Formula  Space group  System  Functional  Remark  Result  measured
CsKNa2Au4  Pmmm  1 + 1 superlattice  WC  -  density of electronic states g(E) within roughly 0.4 eV on either side of the Fermi level 0.144 states/eV per atom  -
hafnium scandium nitride (HfScN₂)  P4/mmm  1:1 superlattice  WC  -  density of electronic states g(E) within roughly 0.4 eV on either side of the Fermi level 0.206 states/eV per atom  -
face-centered cubic iridium  -  -  LDA  -  density of electronic states g(E) within roughly 0.4 eV on either side of the Fermi level 0.932 states/eV per atom; directionally averaged bare plasma frequency 10.80 eV; bulk resistivity × MFP, directional mean 3.646 10⁻¹⁶ Ω m²  Ir (Fm-3m): product of resistivity and mean free path = 3.8 10⁻¹⁶ Ω m² (film, 295 K, by Fuchs' model, Fuchs-Sondheimer fit of resistivity against thickness)
Hf2Ti2CN  I-4m2  1 + 1 superlattice  PBEsol  -  density of electronic states g(E) within roughly 0.4 eV on either side of the Fermi level 0.550 states/eV per atom  -
ordered Pt₃Sb₀.₅As₀.₅  I4mm  1:1 superlattice  PBEsol  -  density of electronic states g(E) within roughly 0.4 eV on either side of the Fermi level 0.469 states/eV per atom  -
CoCuAs₂P₂  P1  4:4 superlattice  PBEsol  -  density of electronic states g(E) within roughly 0.4 eV on either side of the Fermi level 0.291 states/eV per atom  -
zirconium niobium nitride (ZrNbN₂)  P4/mmm  -  revPBE  -  density of electronic states g(E) within roughly 0.4 eV on either side of the Fermi level 0.450 states/eV per atom  -
ordered NiS₀.₅Se₀.₅  P6̄m2  -  PBE  -  density of electronic states g(E) within roughly 0.4 eV on either side of the Fermi level 0.743 states/eV per atom  -
SbAlNAs  P3m1  -  PBE  doubtful  density of electronic states g(E) within roughly 0.4 eV on either side of the Fermi level 0.128 states/eV per atom  -
PdNiGeSi  Pm  -  r2SCAN  -  density of electronic states g(E) within roughly 0.4 eV on either side of the Fermi level 0.259 states/eV per atom  -
tantalum hafnium vanadium carbide (TaHfVC₂)  R3m  -  PBEsol  doubtful  density of electronic states g(E) within roughly 0.4 eV on either side of the Fermi level 0.386 states/eV per atom  -
titanium aluminum antimonide (Ti₂AlSb)  Pmmm  -  PBEsol  -  density of electronic states g(E) within roughly 0.4 eV on either side of the Fermi level 0.801 states/eV per atom  -
cubic perovskite SrTaO₃  Pm3̄m  -  PBEsol  doubtful  density of electronic states g(E) within roughly 0.4 eV on either side of the Fermi level 0.222 states/eV per atom  -
europium strontium gold arsenide (EuSrAu₂As₂)  P3̄m1  -  rSCAN  -  density of electronic states g(E) within roughly 0.4 eV on either side of the Fermi level 0.599 states/eV per atom; spin polarisation in the vicinity of the Fermi level 73.48 %; maximum local spin moment 6.510 μ_B  -
MoWGe2Si2  Amm2  1 + 1 superlattice  LDA  -  density of electronic states g(E) within roughly 0.4 eV on either side of the Fermi level 0.186 states/eV per atom  -
RuCoZnSi  F-43m  -  r2SCAN  -  density of electronic states g(E) within roughly 0.4 eV on either side of the Fermi level 0.373 states/eV per atom  -
Ta-Ti-Nb-Re compound TaTiNb₂Re₄  P2₁/m  2:2 superlattice  r2SCAN  -  density of electronic states g(E) within roughly 0.4 eV on either side of the Fermi level 0.522 states/eV per atom  -
MoReS₂Se₂  Cm  -  r2SCAN  -  density of electronic states g(E) within roughly 0.4 eV on either side of the Fermi level 0.382 states/eV per atom  -
Ti2Cr2CN3  Cmmm  1 + 1 superlattice  revTPSS  -  density of electronic states g(E) within roughly 0.4 eV on either side of the Fermi level 0.506 states/eV per atom; spin polarisation in the vicinity of the Fermi level 23.82 %; maximum local spin moment 1.843 μ_B  -
Fe-Pd-Ni-Pt compound FePdNiPt  P4/mmm  2:2 superlattice  PBEsol  -  density of electronic states g(E) within roughly 0.4 eV on either side of the Fermi level 0.999 states/eV per atom; spin polarisation in the vicinity of the Fermi level -54.74 %; maximum local spin moment 3.134 μ_B  -
copper aluminum indium oxide (Cu₂AlInO₄)  P3m1  1:1 superlattice  PBE+D3(BJ)  -  density of electronic states g(E) within roughly 0.4 eV on either side of the Fermi level 0.505 states/eV per atom; spin polarisation in the vicinity of the Fermi level -11.63 %; maximum local spin moment 0.389 μ_B  -
Lu2PBi  R-3m  -  PBE  -  density of electronic states g(E) within roughly 0.4 eV on either side of the Fermi level 0.320 states/eV per atom  -
CoNiAgCuSn₄  P2/m  1:1 superlattice  r²SCAN+rVV10  -  density of electronic states g(E) within roughly 0.4 eV on either side of the Fermi level 0.489 states/eV per atom  -
IrCoSi2  Pmc21  -  TPSS  -  density of electronic states g(E) within roughly 0.4 eV on either side of the Fermi level 0.402 states/eV per atom  -